DFT results

PBEsol gives Fe₆CoPd (Amm2) a ρ of 8.868 g/cm³, an avg. NN distance rNN of 2.445 angstrom, a unit cell dimension a of 4.017 angstrom, a lattice parameter b of 5.771 angstrom, a lattice parameter c of 8.085 angstrom and an average nearest-neighbor distance at the 8-coordinate Pd site of 2.508 angstrom.
In experiments on Bi (R-3m), the density is 9.8 g/cm³ (native bismuth) and a = 4.546 Å (rhombohedral). PBE gives rhombohedral bismuth a ρ of 9.438 g/cm³, an avg. NN distance rNN of 3.108 angstrom, a unit cell dimension a of 4.584 angstrom, a lattice parameter c of 12.12 angstrom and an average nearest-neighbor distance at the 6-coordinate Bi site of 3.344 angstrom.
r²SCAN predicts that RuFe2Pd (P4/mmm) (at 2 GPa) (remark: doubtful) has a near-Fermi-level density of states (DOS, window half-width ≈ 0.4 eV) of 0.696 states/eV per atom and a maximum site-projected spin moment of 3.396 Bohr magnetons.
In the lab, MgTi2O5 (Cmcm) at ambient pressure shows a band gap of 3.6 eV (298 K). r²SCAN gives karrooite (magnesium dititanate) (at a pressure of 3 GPa) a calculated energy band gap of 3.32 eV.
GW (G0W0 from PBE) gives ordered GeS₀.₅Se₁.₅ (C2) (+2% equibiaxial strain in (100)) a calculated minimum direct energy gap of 2.809 eV.
SevenNet-l3i5 (machine-learned potential) predicts that Mg₃CdHg₂Te₆ (Pm) has a shear modulus (VRH average) of 11.24 GPa, a Hill Young's modulus EH of 30.15 GPa, a polycrystalline Poisson's ratio ν (Hill average) of 0.342, a polycrystalline P-wave velocity of 2.991 km s⁻¹, a polycrystalline transverse sound velocity of 1.467 km s⁻¹ and an elastic Debye temperature θD of 148.8 K.
AM05 predicts that TiSiO4 (Cmmm) (remark: doubtful: it includes the strain energy of another functional's geometry) has a formation energy of -2.80 eV per atom.
PBE predicts that Fe₄Co₂PtNi (C2/m) has a near-Fermi-level density of states (DOS, window half-width ≈ 0.2 eV) of 0.884 states/eV per atom, a degree of spin polarisation around EF of -62.03 % and a maximum site-projected spin moment of 2.658 Bohr magnetons.
Experiment gives SiO2 (alpha, P3121) a formation enthalpy of -910.94 kJ/mol (298 K). MACE-MPA-0 (machine-learned potential) gives silica (P2₁3) a formation energy of -2.98 eV per atom.
rigid-ion Morse (force field) gives ordered Mg₀.₅Zn₀.₅SnO₃ (R3) a shear modulus (VRH average) of 64.35 GPa, a Hill Young's modulus EH of 168.8 GPa, an elastic constant C11 of 288.3 GPa, an elastic constant C12 of 115.1 GPa, an elastic constant C13 of 81.46 GPa and an elastic constant C33 of 228.0 GPa.
In experiments on SiC (F-43m) at ambient pressure, the volume is 10.35 Å³/atom (diffraction). LAK predicts that 3C-SiC (F-43m) (at 5 GPa) has a V/N of 10.2 Å^3/atom.
PBE+U gives Mn5SbFe2O12 (Cm) a V/N of 10.9 Å^3/atom.
PBEsol predicts that a two-dimensional crystal of HfVSe₂Te₂ (+2% uniaxial strain along the shortest lattice vector) (remark: doubtful) has a work function Φ of 5.25 eV.
PBEsol gives Sn₂BiNbO₆ (Pmm2) (remark: doubtful) a hole effective mass mh* harmonically averaged over directions of 0.755 mₑ.
revPBE gives In7P4As3 (Cm) a calculated energy band gap of 0.29 eV.
PBE gives HfWN (P31m) a near-Fermi-level density of states (DOS, window half-width ≈ 0.2 eV) of 0.290 states/eV per atom.
PBE gives L12 Au₃Ni (at a pressure of 2 GPa) a calculated energy band gap of 0.00 eV.
PBEsol predicts that Cr4AlSnC2 (P-6m2) has a unit cell dimension a of 2.921 angstrom, a lattice parameter c of 12.57 angstrom, a ρ of 6.750 g/cm³, an avg. NN distance rNN of 2.153 angstrom, a d_min(C–first shell) of 1.960 angstrom and a longest C–neighbour distance in the first coordination sphere of 1.969 angstrom.
LDA predicts that GeSi₁₁ (P4̄m2) (+1.2% equibiaxial strain in (001)) (remark: doubtful: the gap is so narrow that the bands may be inverted) has a hole effective mass mh* harmonically averaged over directions of 0.212 mₑ.
HSE06@PBE predicts that ordered Ga₀.₅Al₀.₅N (R3̄m) (at a pressure of 12 GPa) has a calculated energy band gap of 4.03 eV.
CHGNet 0.3.0 (machine-learned potential) gives FeRu (Pm3̄m) (-1% equibiaxial strain in (001)) a V/N of 12.8 Å^3/atom.
r2SCAN+rVV10 predicts that Pb₄As₂S₅Te₂ (R3̄m) has a conduction-band effective mass of 0.20 mₑ.
rev-vdW-DF2 predicts that ordered TiSnS₂.₅Se₁.₅ (Pm) has a V/N of 22.3 Å^3/atom.
HSE03 gives H₄CuO₂Cl₂ (C2/m) (remark: not the ground state) a magnetization M of 0.11 Bohr magnetons per atom.